Q: What does PET-OMAD-S (machine-learned potential) give for gamma-molybdenum monocarbide?
A: The volume is 10.2 Å³/atom.

Task: estimate the DFT-HSE06 result for Al₂GaScN₄ [P4mm, No. 99] (ε_[100] = -1%, uniaxial).
Answer: computed band gap 1.88 eV

Q: What does DFT-PBE give for ScNbO4 [P-4m2]?
A: The lowest optical phonon at the zone centre (negative if imaginary) is -147.5 cm⁻¹, the mean electronic relative permittivity is 6.787, the long-wavelength refractive index (mean over directions) is 2.605 and the birefringence (extraordinary less ordinary index) is -0.419.

Q: What does DFT-r2SCAN give for SiGe₅N₈ [Pm, No. 6] (ε_[001] = +1.5%, uniaxial)?
A: The mean electron mass is 0.29 m_e.

Task: estimate the DFT-r2SCAN result for GeSiO₄ [F4̄3m, No. 216] (at p = 5 GPa) (remark: doubtful).
Answer: hole mass (harmonic mean over directions) 1.969 m_e

Q: What does PET-OMAD-S (machine-learned potential) give for Pb₆SSe₂Te₃ [C2, No. 5]?
A: The volume is 30.5 Å³/atom.

Q: What does DFT-PBE give for Na3LiI4 [R-3m]?
A: The elastic constant C33 is 28.05 GPa and the elastic constant C44 is 9.82 GPa.

When PtSi (orthorhombic, Pnma) is measured, the density is 12.4 g/cm³ (298 K).
Q: What does DFT-PBE give for PtSi (platinum silicide) [Pm3̄m, No. 221]?
A: The density is 12.70 g/cm³, the mean distance to the nearest neighbour is 2.666 Å, the lattice constant a is 3.078 Å and the mean distance from the Pt site to its 8 nearest neighbours is 2.666 Å.

Q: What does DFT-PBEsol give for Al3PAs2 [P3m1] (+1.2% biaxial strain in the (0001) plane)?
A: The lattice constant a is 4.015 Å, the lattice constant c is 9.654 Å, the density is 3.226 g/cm³, the mean distance to the nearest neighbour is 2.425 Å, the shortest distance from As to its first shell of neighbours is 2.458 Å and the longest distance from As to its first shell of neighbours is 2.460 Å.

Q: What does DFT-r2SCAN give for Cu₄Pt [R3̄m, No. 166]?
A: The volume is 12.5 Å³/atom.

Q: What does DFT-r2SCAN give for Ge₃SiO₈ [C2/m, No. 12] (ε_[001] = -1.6%, uniaxial)?
A: The lattice constant a is 8.761 Å, the lattice constant b is 5.671 Å, the lattice constant c is 4.293 Å, the density is 5.823 g/cm³, the mean distance to the nearest neighbour is 1.821 Å and the shortest distance from Ge to its first shell of neighbours is 1.853 Å.

Task: estimate the r2SCAN+rVV10 result for Sn₃SiGe₄ [P3m1, No. 156] (+3% uniaxial deformation along [0001], cell otherwise fixed).
Answer: density of states within about 0.2 eV of the Fermi level 0.177 states/eV per atom

Q: What does DFT-PBEsol give for Al₄PAs₃ [Pmm2, No. 25] ((001) biaxial strain, ε = +1%) (remark: doubtful)?
A: The mean electron mass is 0.32 m_e.

Task: estimate the PBE0@PBE result for GeSi3 [P3m1].
Answer: computed smallest direct gap 1.780 eV

Task: estimate the DFT-r2SCAN result for CrAuSr₂O₄ [P4/mmm, No. 123] (remark: not the ground state).
Answer: net moment 0.50 μB/atom

Task: estimate the SCAN result for CrZrN₂ [P6̄m2, No. 187] (remark: doubtful).
Answer: density of states within about 0.2 eV of the Fermi level 0.384 states/eV per atom

Q: What does DFT-PBE give for Al₂Co [P3̄m1, No. 164]?
A: The density of states within about 0.2 eV of the Fermi level is 0.586 states/eV per atom, the spin polarisation near the Fermi level is -5.74 % and the largest spin moment on one atom is 0.512 μB.

As measured, CuI (F-43m) has a formation enthalpy of -67.8 kJ/mol (298.15 K).
Task: estimate the PBE+D3(BJ) result for CuI (copper(I) iodide) [Fm3̄m, No. 225].
Answer: energy of formation -0.14 eV/atom

Q: What does DFT-r2SCAN give for Ga₄TeSeS₂ [P3m1, No. 156] (remark: doubtful)?
A: The mean electronic relative permittivity is 7.388.

Q: What does DFT-PBE give for a 2D slab of VSSe (under an in-plane biaxial strain of +1%) (remark: doubtful)?
A: The electron affinity is 5.76 eV.

Task: estimate the DFT-PBEsol result for PbCuF₆ [P1̄, No. 2] (sheared by +2.25% between the [001] and [100] axes).
Answer: net moment 0.12 μB/atom

Measurements on unstrained BP (adamantine, F-43m) find a band gap of 2.0 eV (300 K).
Task: estimate the HSE06@PBE result for cubic boron phosphide (ε_[110] = -2%, uniaxial).
Answer: computed band gap 1.76 eV

Task: estimate the PBE+D3 result for Al₃GaIn₂N₆ [Cm, No. 8] (sheared by +4.5% between the [100] and [010] axes).
Answer: mean electron mass 0.21 m_e

Q: What does PET-OMat-S (machine-learned potential) give for PbCuZr [P6₃/mmc, No. 194]?
A: The shear modulus (Hill average) is 46.66 GPa, the Young's modulus (Hill average) is 120.4 GPa, the elastic constant C11 is 156.5 GPa, the elastic constant C12 is 75.23 GPa, the elastic constant C13 is 69.37 GPa and the elastic constant C33 is 126.2 GPa.

In the lab, PtCo (P4/mmm) shows an ordered moment of 1.7 μB (powder, for Co, neutron diffraction).
Q: What does WC give for PtCo [Pm3̄m, No. 221]?
A: The density of states within about 0.2 eV of the Fermi level is 1.678 states/eV per atom, the mean Fermi velocity is 2.358 10⁵ m/s, the spin polarisation near the Fermi level is -81.61 % and the largest spin moment on one atom is 1.871 μB.

Task: estimate the GFN1-xTB (tight binding) result for Mo4SSe6Te [Pm] (remark: doubtful: it relaxed to a cell whose proportions differ from the given one's by over 8%).
Answer: lowest optical phonon at the zone centre (negative if imaginary) 27.03 cm⁻¹

Task: estimate the DFT-r2SCAN result for NiCo₂PO₇ [Cm, No. 8].
Answer: largest spin moment on one atom 2.910 μB

Q: What does GLLB-SC give for spinel cadmium aluminate (+1.6% uniaxial deformation along [001], cell otherwise fixed)?
A: The mean electron mass is 0.36 m_e.

Q: What does DFT-r2SCAN give for Pt3PdGe2Si2 [Pm] (-0.8% uniaxial strain along [100])?
A: The density of states within about 0.2 eV of the Fermi level is 0.235 states/eV per atom, the energy relative to the unstrained cell is 0.511 meV/atom and the uniaxial stress, positive in tension is -1.369 GPa.

Q: What does rev-vdW-DF2 give for PbSeO₃ (lead selenite) [P2₁/m, No. 11] (ε_[100] = -0.5%, uniaxial)?
A: The hole mass (harmonic mean over directions) is 1.971 m_e, the energy relative to the unstrained cell is 0.112 meV/atom and the uniaxial stress, positive in tension is -0.325 GPa.

Q: What does PBE0 give for Sn₃GeO₄ [Cm, No. 8]?
A: The computed smallest direct gap is 2.961 eV.

Q: What does DFT-PBE give for SnCs₂BrClI₄ [I4mm, No. 107]?
A: The energy of formation is -1.19 eV/atom.